Benchmark for Ba3GdInS6 (R-3c)

Lattice constant a: measured: 12.072 Å (K4CdCl6 type) | calculated: PBE+U 12.21 Å
Volume: measured: 26.42 Å³/atom (153 K, diffraction) | calculated: r2SCAN+rVV10 26.62 Å³/atom; PBE+U 27.26 Å³/atom
Lattice constant c: measured: 13.816 Å (153 K, diffraction) | calculated: PBE+U 13.95 Å